We ran PET-OMAD-S (machine-learned potential) on tetragonal ZrTaC<sub>2</sub> (space group P4/mmm, No. 123) and found that its volume is 12 Å³/atom.

We ran Stillinger-Weber (force field) on wurtzite zinc(II) sulfide (+1% isotropic strain within the (0001) plane) and found that its volume is 20 Å³/atom. Measurements on unstrained ZnS (P63mc) find a volume of 19.81 Å³/atom (diffraction).

When rhombohedral GaAlO<sub>3</sub> (space group R3m, No. 160) is calculated with LDA (remark: doubtful: it relaxed to a cell whose proportions differ from the given one's by over 8%), the hole mass (harmonic mean over directions) is 0.759 m_e.

When NiSi3P4 (space group I-42m) (+2% biaxial strain in the (001) plane, other dimensions held) is calculated with r²SCAN, the energy relative to the unstrained cell is 10.71 meV/atom and the mean in-plane stress, positive in tension is 4.825 GPa.

When indium monophosphide (pressurized to 2 GPa) is calculated with r²SCAN, the hole mass (harmonic mean over directions) is 0.177 m_e. In experiments on InP (F-43m) at ambient pressure, the hole mass is 0.4 m_e (averaged).

We ran GGA-PBE on tetragonal Al<sub>3</sub>PAs<sub>2</sub> (space group I-4m2, No. 119) and found that its formation energy is -0.5 eV/atom.

We ran GGA-PBEsol on HgPb3F8 (space group Pm-3m) and found that its density is 8.293 g/cm³, its mean distance to the nearest neighbour is 2.466 Å, its lattice constant a is 5.800 Å, its mean distance from Pb to its 8 nearest neighbours is 2.535 Å and its mean distance from Hg to its 8 nearest neighbours is 2.443 Å.

When cooperite (platinous sulfide) (-0.75% uniaxial strain parallel to [001]) is calculated with GGA-PBE, the electron effective mass is 1.03 m_e.